DFT results

ZnSiN2 in P3m1
functional: DFT (PBE)
V/N: 11 Å^3/atom

AcBr₃ in P6₃/m
functional: r2SCAN meta-GGA
remark: without LO-TO splitting
ω_max(Γ): 150 cm⁻¹

CdF2 in P42/mnm
functional: HSE06@PBE
calculated direct band gap: 4.816 eV
measured: CdF2 (Fm-3m): smallest direct gap = 8.4 eV

In₂AlPSb₂ in I-4m2
functional: DFT-LDA
compression modulus: 56 GPa

Ba3RuMn2O9 in R3m
functional: DFT (PBE)
magnetic moment per atom: 0.1 μ_B/atom

Sn2PbSi in P21/m, on the lattice of Sn2GeSi
functional: DFT (PBEsol)
remark: without LO-TO splitting
ω_max(Γ): 257 cm⁻¹

Mn₂FeCo₃Ni₆ in Pmm2, +1.6% biaxial strain in the (001) plane
functional: r2SCAN meta-GGA
density of states N(E) averaged over approximately EF ± 0.4 eV: 0.676 states/eV per atom
DOS spin polarization near EF: -52.29 %
maximum site-projected spin moment: 3.552 Bohr magnetons

InAlAsSb in Pmm2, +3.6% uniaxial strain along [001]
functional: MACE-MPA-0+D3(BJ) (machine-learned potential)
energy difference ΔE with respect to the unstrained lattice: 4.405 meV per atom
uniaxial stress σ (positive in tension): 1.424 GPa

GaAlP₂ in Cm, +2% biaxial strain in the (010) plane
functional: MACE-MPA-0 (machine-learned potential)
energy difference ΔE with respect to the unstrained lattice: 8.832 meV per atom
mean biaxial stress (tension positive): 3.382 GPa

Al₄NP₂As in R3m
functional: DFT (PBE)
E_form: -0.5 eV/atom

B20 NiSi, +2.4% biaxial strain in the (001) plane
functional: CHGNet 0.3.0 (machine-learned potential)
energy difference ΔE with respect to the unstrained lattice: 3.805 meV per atom
mean biaxial stress (tension positive): 2.032 GPa

NbPtSSe₃ in P3m1
functional: PBE+D3(BJ)
E_form: -0.6 eV/atom

zinc-blende MoN
functional: r2SCAN meta-GGA
density of states N(E) averaged over approximately EF ± 0.2 eV: 1.052 states/eV per atom
average Fermi velocity: 3.794 10⁵ m/s
E − E(WC-type): 283.7 meV per atom

TaNb₅N₆ in C2/m, +2% biaxial strain in the (001) plane
functional: DFT (PBEsol)
density of states N(E) averaged over approximately EF ± 0.4 eV: 0.404 states/eV per atom
mean biaxial stress (tension positive): 11.51 GPa

open-framework Si (Si24)
functional: r2SCAN meta-GGA
remark: without LO-TO splitting
ω_max(Γ): 536 cm⁻¹
measured: Si (diamond cubic, Fd-3m): highest zone-centre phonon = 520 cm⁻¹ (single crystal, micro-Raman)

W₂S₃Se in Pmm2
functional: GFN1-xTB (tight binding)
calculated band gap Eg: 1.6 eV

GaAlAsSb in P3m1, +1.6% biaxial strain in the (0001) plane
functional: DFT (PBE)
energy difference ΔE with respect to the unstrained lattice: 5.194 meV per atom
mean biaxial stress (tension positive): 1.948 GPa

Al₂NP in P3m1, +2.4% biaxial strain in the (0001) plane, other dimensions held
functional: DFT (PBEsol)
lowest zone-center optical phonon frequency (negative if imaginary): 147.4 cm⁻¹

Zr₂SSe₃ in C2
functional: DFT (PBE)
V/N: 34 Å^3/atom

W₄S₃Se₅ in P3m1, P3m1 order with 10% unlike pairs
functional: PBE+D3(BJ)
energy relative to the P3m1 ordering with 30% unlike pairs: 3.412 meV per atom

MoP in P63/mmc, +3% uniaxial strain along [1-100]
functional: DFT (PBE)
V/N: 15 Å^3/atom
measured: unstrained MoP (P-6m2): volume = 14.35 Å³/atom (diffraction)

Pb₂ZrTiO₆ in P4mm, -3% biaxial strain in the (001) plane
functional: SevenNet-l3i5+D3(BJ) (machine-learned potential)
energy difference ΔE with respect to the unstrained lattice: 10.17 meV per atom
mean biaxial stress (tension positive): -3.510 GPa

rock-salt NaBr in Fm-3m
functional: RPBE
V/N: 30 Å^3/atom
measured: volume = 26.65 Å³/atom (305 K, diffraction)

Ti₃Co₃Ge₂Si in P-6
functional: PET-MAD-S 1.6 (machine-learned potential)
V/N: 13 Å^3/atom